Ni2Ta (space group P6/mmm), in the unit cell of MoNi2 by HISS → calculated bandgap energy 0.00 eV
SnInCuTe3Se (space group P1) by PBE0-1/3 → calculated bandgap energy 2.36 eV
MgCaPH (space group P4/nmm) by TPSSh → calculated bandgap energy 1.68 eV
C40 vanadium disilicide, under +2.25% shear between [11-20] and [1-100] by HSE12s → calculated bandgap energy 0.00 eV; vs experimental value: unstrained VSi2 (P6222): band gap 0 eV (a metal, no gap)
BiCuS2 (space group R-3m) by HISS → calculated bandgap energy 1.82 eV; vs experimental value: BiCuS2 (Pnma): band gap 1.65 eV
AlGa2ZnIr2Ti3 (space group Amm2) by PBEsol → calculated bandgap energy 0.00 eV
ZnO (space group P63mc) by HSE06 → calculated bandgap energy 2.41 eV; vs experimental value: ZnO (phase not stated): band gap 3.35 eV (bulk literature value)
double perovskite Ba2ScTaO6 (space group Fm-3m) by HSE06 → calculated bandgap energy 4.70 eV; vs experimental value: band gap 4.66 eV (powder, diffuse reflectance)
face-centered cubic gold, uniaxial strain ε = -0.75% along [111] by HSE06 → calculated bandgap energy 0.00 eV; vs experimental value: unstrained Au (Fm-3m): band gap 0 eV (a metal, no gap)
AgAuCaGe2 (space group I-4m2), in the unit cell of CaAuCuGe2 by HISS+SOC → calculated bandgap energy 0.00 eV
Y2TeSe (space group R3m), uniaxial strain ε = +0.75% along [11-20] by BEEF-vdW → calculated bandgap energy 0.00 eV
RuNb2TaN4 (space group Pmm2) by r²SCAN+SOC → calculated bandgap energy 0.00 eV
V2W2CN3 (space group Cmmm) by r2SCAN → calculated bandgap energy 0.00 eV
scandium tantalate (space group P21/c) by evGW0@r²SCAN → calculated bandgap energy 4.47 eV
CdHgZn2S4 (space group I-42m) by HSE06 → calculated bandgap energy 2.03 eV
TlO3Cl (space group R3m) by HSE06 → calculated bandgap energy 5.67 eV
Bi2TlIn (space group I-42d) by HSEsol → calculated bandgap energy 0.00 eV
FeLaBa2O6 (space group Fm-3m) by LC-ωPBE (remark: not the ground state) → calculated bandgap energy 7.62 eV
MgMn3SeTe3 (space group C2), on the lattice of MgMn3STe3 by HSE06 → calculated bandgap energy 2.34 eV
Ta6BSi2 (space group P-62m) by HSE06 → calculated bandgap energy 0.00 eV
CdCaO2 (space group P4/mmm) by HSE06 → calculated bandgap energy 1.78 eV; vs experimental value: Cd0.5Ca0.5O (alloy, Fm-3m): optical gap 2.83 eV
normal spinel magnesium aluminate, uniaxial strain ε = -1.5% along [111] by HSEsol → calculated bandgap energy 7.10 eV
W4SeTe7 (space group Cm), +0.8% uniaxial strain along [001] by AK13 → calculated bandgap energy 0.89 eV
CoSr3O6 (space group C2/m) by PBEsol → calculated bandgap energy 0.00 eV